Calculated properties

RuGe (space group Pm-3m, cubic) by RPBE => atomic volume 14.3 Å³/atom
cubic ZrO2 (space group Fm-3m) by LDA => atomic volume 10.6 Å³/atom [measured: volume = 10.99 Å³/atom (diffraction)]
ordered Sc0.5In0.5N (space group Cm, monoclinic) by PET-OMAD-S (machine-learned potential) => atomic volume 14.7 Å³/atom
W4Mo3 (space group Fmm2, orthorhombic), uniaxial [010] strain of +1% by EAM (force field) => atomic volume 15.9 Å³/atom
zinc-blende InP by PET-OMAD-S (machine-learned potential) => atomic volume 25.4 Å³/atom [measured: volume = 25.41 Å³/atom (diffraction)]
Pb3CGe2 (space group P3m1, trigonal) by LDA => atomic volume 26.8 Å³/atom
AgO4I (space group I-42m, tetragonal), biaxially strained by -2% in the (001) plane by PBE+D3(BJ) => atomic volume 15.9 Å³/atom [measured: unstrained AgO4I (I41/a): volume = 14.51 Å³/atom (diffraction)]
SrPb3 (space group Pm-3m, cubic), biaxially strained by -3% in the (001) plane by r2SCAN => atomic volume 30.4 Å³/atom [measured: unstrained SrPb3 (P4/mmm): volume = 30.84 Å³/atom (diffraction)]
hcp Sn (space group P63/mmc, hexagonal) by LDA => atomic volume 26.1 Å³/atom [measured: Sn (I41/amd): volume = 27.05 Å³/atom (diffraction)]
Ga6N5As (space group Cm) by PBEsol => atomic volume 12.9 Å³/atom
chalcopyrite LiInSe2 (space group I-42d) by PBEsol => atomic volume 25.8 Å³/atom
ordered PbS0.5Se0.5 (space group R-3m, rhombohedral) by PBE => atomic volume 28.5 Å³/atom
ZnAl2 (space group P-3m1, trigonal), biaxially strained by -2% in the (0001) plane by PBE (remark: doubtful: the k-mesh, or the interpolation on it, may be too coarse) => atomic volume 15.6 Å³/atom
YB3O6 (space group Ibam, orthorhombic), biaxially strained by -2.4% in the (100) plane by r2SCAN+SOC => atomic volume 9.5 Å³/atom
GdRhAgIn3 (space group Pmma, orthorhombic) by PBE+U => atomic volume 22.2 Å³/atom
Al2InGa3As6 (space group P31m) by MACE-MPA-0 (machine-learned potential) => atomic volume 24.6 Å³/atom
Ni3Ag3Sn2 (space group Pm, monoclinic) by PBEsol => atomic volume 16.8 Å³/atom
Hf3Pt (space group P63/mmc, hexagonal) by MACE-MPA-0 (machine-learned potential) => atomic volume 19.9 Å³/atom
Mg2HfSnO6 (space group P4/mmm, tetragonal) by SevenNet-0 (machine-learned potential) => atomic volume 13.2 Å³/atom
PbSnP2 (space group R3m, rhombohedral), biaxially strained by +1.5% in the (0001) plane by r2SCAN+D3(BJ) => atomic volume 31.6 Å³/atom
NaPO3 (space group R-3c, rhombohedral) by r2SCAN => atomic volume 13.3 Å³/atom [measured: NaPO3 (P21/c): volume = 13.12 Å³/atom (diffraction)]
Ti3W3Al2C4 (space group P3m1, trigonal) by PET-OMAD-S (machine-learned potential) => atomic volume 12.0 Å³/atom
HfIr2NiSi4 (space group Pm, monoclinic) by PBE => atomic volume 14.8 Å³/atom
B2 NiGa (space group Pm-3m) by PBEsol => atomic volume 12.0 Å³/atom [measured: volume = 12.02 Å³/atom (diffraction)]
TaVO5 (space group Pm) by PET-MAD-S 1.6 (machine-learned potential) => atomic volume 12.5 Å³/atom [measured: TaVO5 (Pnma): volume = 16.19 Å³/atom (diffraction)]
CaPdCl6 (space group R-3, rhombohedral) by PBE => atomic volume 25.4 Å³/atom
Ge2Sn2S3Se (space group Pm, monoclinic), 4 GPa by optB88-vdW => atomic volume 22.8 Å³/atom
Fe5CuSe6 (space group R-3, rhombohedral), biaxially strained by +1.5% in the (0001) plane by PBE => atomic volume 16.5 Å³/atom
SnO2 (space group P6422) by rigid-ion Morse (force field) => atomic volume 24.0 Å³/atom [measured: SnO2 (P42/mnm): volume = 11.91 Å³/atom (diffraction)]
HgZnSTe (space group P3m1, trigonal) by SevenNet-0 (machine-learned potential) => atomic volume 28.2 Å³/atom
Si2CN4 (space group Aea2), -1.2% biaxial strain in the (001) plane by PET-MAD-S 1.6 (machine-learned potential) => atomic volume 12.9 Å³/atom
ScMnAl2O6 (space group Pc, monoclinic) by PBE+U => atomic volume 10.1 Å³/atom